DFT results

* LaZn3P3 (Pnma): HSE06 calculated smallest direct band-gap energy Eg,dir 0.70 eV
* CaRuCdH6 (F-43m): HSE06 calculated smallest direct band-gap energy Eg,dir 4.12 eV
* AcOI (P4/nmm): HSE06 calculated smallest direct band-gap energy Eg,dir 4.81 eV
* ZnGa2ZrN4 (R3m): HSE06 calculated smallest direct band-gap energy Eg,dir 3.16 eV, volumetric mass density 6.18 g/cm3, energy relative to the most stable decomposition products 21 meV/atom
* BaSrSnO4 (I4mm): HSE06 calculated smallest direct band-gap energy Eg,dir 4.87 eV
* ScAlCO (R-3m): r2SCANh calculated smallest direct band-gap energy Eg,dir 2.19 eV, volumetric mass density 3.59 g/cm3
* LiBC (P6_3/mmc): r2SCAN calculated smallest direct band-gap energy Eg,dir 1.61 eV
* maricite-type AgMgVO4: r2SCANh calculated smallest direct band-gap energy Eg,dir 3.68 eV, volumetric mass density 4.92 g/cm3
* Ag3Mg2TaO6 (P6322): HSE06 calculated smallest direct band-gap energy Eg,dir 2.99 eV
* Cs2Pt3S4 (Fmmm): HSE06 calculated smallest direct band-gap energy Eg,dir 2.75 eV
* CuSiBS4 (I-4): r2SCAN+rVV10 calculated smallest direct band-gap energy Eg,dir 1.63 eV
* KLiBi2O6 (R3): HSE06+D3 calculated smallest direct band-gap energy Eg,dir 1.15 eV, volumetric mass density 7.21 g/cm3, energy relative to the most stable decomposition products 115 meV/atom
* BaZn4O5 (Cmmm): HSE06 calculated smallest direct band-gap energy Eg,dir 3.20 eV
* ZnIn2S4 (P21/m): HSE06 calculated smallest direct band-gap energy Eg,dir 2.48 eV; vs expt.: ZnIn2S4 (hexagonal, P63mc): band gap 2.5 eV (powder, 300 K, UV-Vis diffuse reflectance)
* Cd4In3Ga5S16 (P-4): HSE06 calculated smallest direct band-gap energy Eg,dir 2.94 eV
* delafossite CuGaO2 (R-3m): HSE06 calculated smallest direct band-gap energy Eg,dir 3.82 eV; vs expt.: CuGaO2 (Pna21): band gap 1.47 eV (powder, diffuse reflectance absorption edge)
* KVO2(OH)2 (Fdd2): HSE06 calculated smallest direct band-gap energy Eg,dir 5.59 eV, volumetric mass density 2.33 g/cm3
* Tl2CuGaS3 (Cm): HSE06+D3 calculated smallest direct band-gap energy Eg,dir 1.60 eV, volumetric mass density 6.35 g/cm3, energy relative to the most stable decomposition products 149 meV/atom
* ZnAc2O4 (Cmce): HSE06 calculated smallest direct band-gap energy Eg,dir 2.75 eV
* TlYSe2 (R-3m): HSE06 calculated smallest direct band-gap energy Eg,dir 2.58 eV
* K2SrBr3Cl (Pmc2_1): HSE06 calculated smallest direct band-gap energy Eg,dir 5.53 eV
* delafossite AgLuO2 (R-3m): HSE06 calculated smallest direct band-gap energy Eg,dir 4.37 eV
* Y2Hf2O5Se2 (I4/mmm): r2SCAN calculated smallest direct band-gap energy Eg,dir 2.60 eV
* SrLaCuO4 (I4mm): r2SCAN calculated smallest direct band-gap energy Eg,dir 0.68 eV
* La2Pr2O4Se3 (Amm2): HSE06 (remark: 4f levels left out) calculated smallest direct band-gap energy Eg,dir 2.44 eV
* Zn(OH)2 (P2_12_12_1): HSE06 calculated smallest direct band-gap energy Eg,dir 4.93 eV
* BaCd2TeO6 (R3): HSE06 calculated smallest direct band-gap energy Eg,dir 2.56 eV
* Tm6ReO12 (R-3): r2SCAN (remark: 4f levels left out) calculated smallest direct band-gap energy Eg,dir 0.45 eV
* Li3TcO5 (P2_1/m): HSE06 calculated smallest direct band-gap energy Eg,dir 2.96 eV
* LiAu(IO3)4 (P-1): HSE06 calculated smallest direct band-gap energy Eg,dir 3.06 eV
* cubic double perovskite Sr2AlTaO6: HSE06 calculated smallest direct band-gap energy Eg,dir 5.23 eV
* NbReO6 (R3): HSE06 calculated smallest direct band-gap energy Eg,dir 3.23 eV